At the LDA level, IrYZn (Cmcm) shows a DOS near E_F (about ±0.2 eV) of 0.457 states/eV per atom.
According to r²SCAN+rVV10, GaPSiTe (P3m1) has an average electron effective mass of 0.28 m0.
According to HSE06, CuPt4 (I4/m) has a lowest zone-center optical phonon frequency (negative if imaginary) of 105.9 1/cm.
At the r²SCAN level, Y2Mn2IrRuGe4 (C222) shows an enthalpy of formation of -0.73 eV atom⁻¹.
According to PBEsol, NbSi2Ti3 (Cmmm) has an isotropic aggregate V_P of 6.610 km s⁻¹, a v_t (polycrystal) of 3.371 km s⁻¹ and an elastic-constant Debye temperature T_D of 454.9 K.
According to HSE06, CuAu-type CuInS2 (ε_biax = +3% in the (110) plane) has an ε_⊥ (normal to the (110) plane) of -3.902 %.
According to r²SCAN, As3Nb3PSb2Ta3 (C2) (ε_biax = -1.5% in the (001) plane) has a unit-cell parameter a of 4.918 Å, a lattice parameter b of 11.71 Å, a unit cell dimension c of 7.885 Å, a crystal density of 10.14 g/cm3, a mean distance to the closest neighbouring atom of 2.592 Å and a shortest Nb–neighbor distance in the first coordination shell of 2.589 Å.
According to r²SCAN+SOC, GaSiTi (Cmcm) has an atomic volume of 14.9 A^3/atom.
According to PET-OMAD-S (machine-learned potential), Al5RuTi (P4/mmm) (remark: without LO-TO splitting) has a highest phonon wavenumber at q = 0 (without LO–TO splitting) of 370 1/cm.
According to MS1, Lu2C3N6 (C2/m) has an atomic volume of 12.1 A^3/atom. Experimentally, Lu2C3N6 (R32) has a volume of 15.16 Å³/atom (293 K, diffraction).
According to HSE06, BF5Li2 (I41/amd) has a theoretical band gap of 10.09 eV.
According to HISS, AlAu (Pnma) (remark: doubtful: it relaxed to a cell whose proportions differ from the given one's by over 8%) has an atomic volume of 17.0 A^3/atom.
At the HSE06 level, Ge7C (Amm2) (+0.8% biaxial strain in the (001) plane) shows a DOS near E_F (about ±0.2 eV) of 0.063 states/eV per atom, an energy difference ΔE with respect to the unstrained lattice of 1.297 meV per atom and an average in-plane stress (σ_xx + σ_yy)/2 (tensile > 0) of 1.210 GPa.
At the HSE06 level, Ba4MgS5 (R-3m) shows an elastic constant C13 of 34.50 GPa, an elastic constant C33 of 80.82 GPa, an elastic constant C44 of 32.09 GPa, an isotropic Poisson ratio (VRH) of 0.319, an isotropic aggregate V_P of 4.240 km s⁻¹ and a v_t (polycrystal) of 2.185 km s⁻¹.
At the MS-PBEl level, AgBSe2 (I-42d) shows an average electron effective mass of 0.16 m0.
At the PBEsol level, CdMg4Rh (P4/mmm) shows a DOS near E_F (about ±0.2 eV) of 0.358 states/eV per atom.